Simulation summary

TiNbZn (P63/mmc, no. 194) by DFT-r2SCAN -> formation energy -0.03 eV/atom
AgAlGeTe4 (I-4, no. 82) by HSEsol -> theoretical least direct gap 1.79 eV, density 5.62 g/cm³, energy above competing phases -3 meV/atom
Si2B2O7 (P6mm, no. 183) by DFT-r2SCAN -> theoretical least direct gap 6.86 eV
Fe3S2Br5 (Imm2, no. 44) by r2SCAN+U+rVV10 -> formation energy -0.44 eV/atom
Fe6Co6Ni4H5 (R3m) by DFT-r2SCAN -> density 8.22 g/cm³, energy above competing phases 149 meV/atom, cohesive energy 4.11 eV/atom, states at Fermi level 0.53 per eV per atom
cadmium selenide (P63/mmc, no. 194) by r2SCAN+rVV10 -> volume 22.9 Å³/atom; vs experiment: CdSe (P63mc): volume = 28.05 Å³/atom (diffraction)
LiMn(CO3)2 (P-1, no. 2), element: Li by the filling of voids (a learned potential's choice of filling) -> Li atoms taken up per formula unit 1
Gd2MnC2Br (Amm2) by DFT-PBE -> volume 18.5 Å³/atom
CdI2-type magnesium iodide by r2SCAN+rVV10 -> theoretical excess of a free layer's least direct gap over its band gap 0.47 eV, depth of a free layer's highest filled level below the vacuum's 6.74 eV, step in the vacuum level across a free layer 0.00 eV, theoretical excess of a free layer's band gap over the crystal's 0.19 eV, net moment of a free layer 0 μB per nm²
2H-lead iodide by r2SCAN+rVV10 -> formation energy -0.73 eV/atom; vs experiment: formation enthalpy = -175.48 kJ/mol (298 K)
LiVO(PO4) (Cmme) by r2SCAN+U -> swelling with the Li, against the emptied crystal 5.9 %, mean voltage for removing all the Li 3.72 V, mean binding energy of the Li 3.72 eV per atom, energy above rivals with all the Li removed 17 meV per atom, energy above rivals once emptied of Li 17 meV per atom
nickel bromide (R-3m, no. 166) by constrained RPA (on PBEsol's bands without spin) -> repulsion U in the frontier d bands by constrained RPA 2.0 eV, Hund's coupling J in the frontier d bands by constrained RPA 0.34 eV, ratio U/W of the frontier d bands by constrained RPA 2.45, ratio of the cost of moving an electron between two ions to its orbitals' spread by hopping 3.31
MnAs2O6 (C2/c, no. 15) by r2SCAN+U -> net magnetic moment 0.00 μB/atom
VSbO5 (Cc) by r2SCAN+U -> net magnetic moment 0.00 μB/atom
Hf3Pt4 (R-3, no. 148), temperature: 1200 by PET-MAD -> mean linear thermal expansion from 300 K to 1200 K in dynamics under a universal potential 11.0 10⁻⁶/K
Li14Si3O13 (P-1) by DFT-r2SCAN -> volume 9.1 Å³/atom
LiScTiO4 (P1, no. 1) by r2SCANh -> net magnetic moment 0.00 μB/atom
BeB7 (Ima2, no. 46) by DFT-r2SCAN -> volume 7.5 Å³/atom
GdCo2Be2 (I4/mmm, no. 139) by DFT-r2SCAN -> largest atomic moment 7.18 μB, magnetisation 0.91 T, size of the spin polarisation at Fermi level 20 %, lead of parallel spins over the best other order -55.7 meV per magnetic atom
Mo4N3 (I4/mmm), no spin by DFT-r2SCAN -> density 9.22 g/cm³, cohesive energy 5.51 eV/atom, states at Fermi level 1.002 per eV per atom
BiPdO2Br (Cmcm, no. 63) by r2SCANh -> volume 18.6 Å³/atom
BaSn2As2 (P-3m1) by DFT-r2SCAN -> theoretical least direct gap 0.12 eV
RuOsTe4 (P2/m, no. 10) by DFT-r2SCAN -> theoretical band gap 0.63 eV
HgTa2S4 (R-3m) by r2SCAN+rVV10 -> formation energy -1.02 eV/atom